Calculated properties

rVV10 run on Ge2As2Te5 in P-3m1, -2.25% uniaxial strain along [11-20], other dimensions held (remark: without LO-TO splitting) finished: highest optical phonon frequency at Γ = 181 cm^-1
PET-OMat-S (machine-learned potential) run on LiMgSb in P63mc finished: elastic stiffness constant C44 = 13.38 GPa, νH = 0.268, aggregate compressional wave velocity VP = 3.882 km/s, isotropic aggregate VS = 2.184 km/s, Debye temperature from elastic constants = 248.7 K
r2SCAN meta-GGA run on SrSc2ZrO6 in P-3m1 finished: harmonic mean of the directional hole effective masses = 1.911 m_e, G_Hill = 53.84 GPa, polycrystalline Young's modulus (Hill) = 144.5 GPa, elastic stiffness constant C11 = 212.8 GPa, elastic stiffness constant C12 = 111.5 GPa
HSE06 hybrid DFT run on ordered Sn0.3Si0.7 in I-4m2, +1.5% uniaxial strain along [110] finished: volume = 24.1 Å³ per atom
DFT (PBEsol) run on Pt4AgTiCu4 in Pmmm finished: aggregate compressional wave velocity VP = 4.537 km/s, isotropic aggregate VS = 2.214 km/s, Debye temperature from elastic constants = 309.1 K
DFT (PBEsol) run on RuO2 in P42/mnm, -0.75% biaxial strain in the (001) plane finished: lowest zone-center optical phonon frequency (negative if imaginary) = 176.2 cm^-1
DFT (PBEsol) run on YHfGe in P4/nmm finished: elastic stiffness constant C33 = 184.2 GPa, elastic stiffness constant C44 = 49.70 GPa, direction-averaged ωp = 3.038 eV, bare in-plane plasma frequency ωp,ab = 3.498 eV, Drude ħω_p (c-axis component) = 1.796 eV, direction-averaged ρλ = 17.81 10⁻¹⁶ Ω m²
r2SCAN meta-GGA run on NaAg2BiBr4Cl2 in P1 finished: mean clamped-ion dielectric constant = 4.093, mean long-wavelength refractive index = 2.023
HSE06 hybrid DFT run on TiSi2C3 in P3m1, -2% uniaxial strain along [0001] finished: theoretical band-gap energy = 2.13 eV
HSE12 run on RbPtF6 in R-3, on the lattice of KPtF6 finished: theoretical band-gap energy = 0.00 eV
r2SCAN meta-GGA run on NbW4Mo in C2/m, -1.5% uniaxial strain along [010] (remark: without LO-TO splitting) finished: highest optical phonon frequency at Γ = 272 cm^-1
r2SCAN meta-GGA run on Sr2ZrPbO6 in P21/c (remark: doubtful) finished: harmonic mean of the directional hole effective masses = 1.202 m_e
PET-MAD-S 1.6 (machine-learned potential) run on AuAg in C2/m finished: highest phonon frequency at q = 0 for the cell used in the calculation = 147.0 cm^-1
LAK run on WNbMoAl in P4mm finished: volume = 16.8 Å³ per atom
r2SCAN meta-GGA run on Cs4AuI2Cl in P2/m finished: heat of formation = -1.58 eV/atom
PBEsol+SOC run on VFeO3 in R3c finished: DOS near EF (about ±0.4 eV) = 1.015 states/eV per atom, highest spin moment of any atom = 3.484 Bohr magnetons, magnitude of the largest atomic orbital magnetic moment = 0.078 Bohr magnetons
DFT (PBEsol) run on LuCuGe in P63/mmc, on the lattice of LuCuSi finished: lowest zone-center optical phonon frequency (negative if imaginary) = -87.77 cm^-1
r2SCAN meta-GGA run on Cu3AlS4 in I-42m, +0.75% uniaxial strain along [001] (remark: without LO-TO splitting) finished: highest optical phonon frequency at Γ = 429 cm^-1
DFT (PBEsol) run on Ti2PdN in R-3m finished: resistivity–mean free path product in the basal plane = 10.05 10⁻¹⁶ Ω m², νH = 0.314, aggregate compressional wave velocity VP = 6.642 km/s, isotropic aggregate VS = 3.462 km/s, Debye temperature from elastic constants = 498.0 K
DFT (PBEsol) run on ZrScRh10 in C2/m, -2.25% uniaxial strain along [100] finished: DOS near EF (about ±0.4 eV) = 1.119 states/eV per atom, energy relative to the unstrained structure = 5.222 meV per atom, tension-positive uniaxial stress = -5.254 GPa
r2SCAN meta-GGA run on GaAl3AsSb3 in R3m, -1.5% uniaxial strain along [1-100] (remark: without LO-TO splitting) finished: highest optical phonon frequency at Γ = 359 cm^-1
TM run on Ti2VMoN2 in Imm2 finished: DOS near EF (about ±0.2 eV) = 0.699 states/eV per atom
DFT-LDA run on VFeCoGa in F-43m, +1.6% biaxial strain in the (001) plane finished: DOS near EF (about ±0.2 eV) = 1.026 states/eV per atom, ⟨vF⟩ = 1.428 10⁵ m/s, spin polarization around the Fermi energy = 46.24 %, highest spin moment of any atom = 0.456 Bohr magnetons
r2SCAN+rVV10 run on HgZn4S4Te in R3m finished: volume = 22.2 Å³ per atom
G0W0+BSE run on ordered Mg0.5Zn0.5O in R3m finished: BSE refractive index at 589 nm = 1.948
r2SCAN meta-GGA run on MgP4 in P21/c finished: volume = 19.6 Å³ per atom [lab value: volume = 19.46 Å³/atom (diffraction)]
r2SCAN+SOC run on La2Al2TeSe3 in Pm finished: volume = 26.0 Å³ per atom
DFT-LDA run on Cu3Au-type HfIr3, at 2 GPa finished: lowest zone-center optical phonon frequency (negative if imaginary) = 140.2 cm^-1
DFT (PBEsol) run on Li3SbSe2S2 in Fmm2 finished: bulk elastic modulus = 28 GPa
HSE06+D3(BJ) run on 1T-PtTe2 finished: DOS near EF (about ±0.4 eV) = 0.317 states/eV per atom
DFT (PBEsol) run on Hf2VPt in Fm-3m finished: DOS near EF (about ±0.2 eV) = 0.939 states/eV per atom, ⟨vF⟩ = 2.707 10⁵ m/s, spin polarization around the Fermi energy = -61.59 %, highest spin moment of any atom = 1.019 Bohr magnetons, direction-averaged ωp = 3.950 eV, direction-averaged ρλ = 10.80 10⁻¹⁶ Ω m²
r2SCAN+D3(BJ)-ATM run on Sc2AgZn in Cmcm finished: theoretical band-gap energy = 0.00 eV